First-principles data

| Crystal | Symmetry | Case | experiment | Functional | Result |
|---|---|---|---|---|---|
| orthorhombic RuGa2 | Fddd, #70 | - | - | r2SCAN | shear modulus (Hill average) 100.3 GPa; Young's modulus (Hill average) 253.8 GPa; Poisson's ratio (Hill average) 0.264; longitudinal speed of sound in a polycrystal 5.739 km/s; transverse speed of sound in a polycrystal 3.248 km/s |
| tetragonal CdHgTe2 | P4/mmm, #123 | - | - | PBEsol | volume 27.1 Å³ per atom |
| hexagonal VN | P-6m2, #187 | on the lattice of NbN | - | r2SCAN | mean Fermi velocity 2.184 10⁵ m/s |
| hexagonal Ba2PtAuAs2 | P-6m2, #187 | -0.75% biaxial strain in the (11-20) plane | - | PBE | density of states within about 0.2 eV of the Fermi level 0.362 states/eV per atom; energy relative to the unstrained cell 0.922 meV/atom; mean in-plane stress, positive in tension -0.724 GPa |
| tetragonal ScZnAlC2 | P-4m2, #115 | - | - | MACE-MPA-0 (machine-learned potential) | volume 13.5 Å³ per atom |
| trigonal CdSnMoO6 | P312, #149 | - | - | LDA+U | calculated band gap 1.99 eV |
| tetragonal La2MnCoSi2 | P-4m2, #115 | +3.6% uniaxial strain along [110] | - | MACE-MPA-0 (machine-learned potential) | energy relative to the unstrained cell 8.338 meV/atom; uniaxial stress, positive in tension 3.576 GPa |
| trigonal InGaSb2 | P3m1, #156 | - | - | PBEsol | lattice constant a 4.454 Å; lattice constant c 7.351 Å; density 5.628 g/cm³; mean distance to the nearest neighbour 2.698 Å; shortest distance from In to its first shell of neighbours 2.777 Å; longest distance from In to its first shell of neighbours 2.822 Å |
| CsCl-type FeCo | - | - | bulk modulus 188 GPa (300 K) | EAM (force field) | bulk modulus 188 GPa |
| Bi5SbTe9 | - | sheet | - | PBEsol | calculated smallest direct gap 1.152 eV |
| Cu | Fm-3m | - | shear modulus 48.3 GPa (293 K, isotropic aggregate), Young's modulus 123 GPa (approximate value), C11 170 GPa (fcc), C12 123 GPa (fcc, single crystal, 298 K) | LDA | density of states within about 0.2 eV of the Fermi level 0.289 states/eV per atom; mean Fermi velocity 11.09 10⁵ m/s; shear modulus (Hill average) 64.19 GPa; Young's modulus (Hill average) 173.0 GPa; elastic constant C11 233.1 GPa; elastic constant C12 166.9 GPa |
| orthorhombic NbW | Cmmm, #65 | +1.5% uniaxial strain along [010], other dimensions held | - | optB88-vdW | lowest optical phonon at the zone centre (negative if imaginary) 162.7 cm⁻¹ |